BaTa2O6 (space group P-31m) by r2SCAN -> theoretical direct band gap 4.98 eV [observed: BaTa2O6 (tetragonal, P4/mbm): band gap 3.8 eV]
CaYAlO4 (space group Cmcm) by r2SCAN -> theoretical direct band gap 3.89 eV
FeLiK2Cl6 (space group P21/c) by r²SCAN+U+rVV10 -> theoretical direct band gap 0.64 eV
P2IBrCl6 (space group Cm) by r²SCAN+D4 -> theoretical direct band gap 2.24 eV
KTaTeO6 (space group P-4m2), no spin by r²SCANh -> theoretical direct band gap 3.00 eV, mass density 5.49 g/cm3
CoSbS3 (space group Pnma) by HSE06 -> theoretical direct band gap 1.58 eV
NaKBr2 (space group R-3m) by r²SCAN+rVV10 -> theoretical direct band gap 4.95 eV
CoNa2Se2 (space group Ibam) by r²SCAN+rVV10 -> theoretical direct band gap 1.42 eV
V3Sr2O9 (space group P21) by r²SCAN+rVV10 -> theoretical direct band gap 1.21 eV
Th2N2Se (space group P-3m1) by HSE06 -> theoretical direct band gap 2.47 eV, mass density 9.44 g/cm3, energy relative to the most stable decomposition products -312 meV/atom [observed: density 9.43 g/cm³ (Ce2O2S type, X-ray density, X-ray diffraction)]
Sr2LuTa3O11 (space group P63/m) by HSE06 -> theoretical direct band gap 5.61 eV, theoretical fundamental gap including spin–orbit effects 5.43 eV, mass density 8.29 g/cm3, energy relative to the most stable decomposition products 33 meV/atom
NaBeAs (space group P63/mmc) by r²SCAN+rVV10 -> theoretical direct band gap 2.02 eV
CdFe2S4 (space group I-4) by r2SCAN -> theoretical direct band gap 1.25 eV
MoSr3O6 (space group R-3) by HSE06 -> theoretical direct band gap 3.92 eV
inverse trirutile WV2O6 by r²SCAN+U -> theoretical direct band gap 0.98 eV
CrMnKS4 (space group P21/m) by PBE -> theoretical direct band gap 0.30 eV
PbSr2O4 (space group Pbam) by HSE06 -> theoretical direct band gap 2.82 eV, theoretical fundamental gap including spin–orbit effects 2.63 eV [observed: band gap 1.75 eV (orthorhombic Pbam, powder, 300 K, UV-Vis diffuse reflectance), optical gap 1.75 eV (roughly, at room temperature, by diffuse reflectance, on a powder)]
AlOF (space group P-3), ISPIN = 1 by r²SCAN+rVV10 -> theoretical direct band gap 7.39 eV
chalcopyrite-type BeSiP2 by HSE06 -> theoretical direct band gap 1.85 eV, mass density 2.48 g/cm3, energy relative to the most stable decomposition products -148 meV/atom
Sn3CaI8 (space group R-3m) by HSE06 -> theoretical direct band gap 2.45 eV
ZrAg2BaSe4 (space group I222) by HSE06 -> theoretical direct band gap 1.62 eV
KAuC2N2 (space group R-3) by HSE06 -> theoretical direct band gap 3.57 eV
AuNiRbS2 (space group C2/m) by HSE06 -> theoretical direct band gap 2.81 eV
Li5Ni8Al5O18 (space group Pm) by r²SCAN+U -> theoretical direct band gap 2.36 eV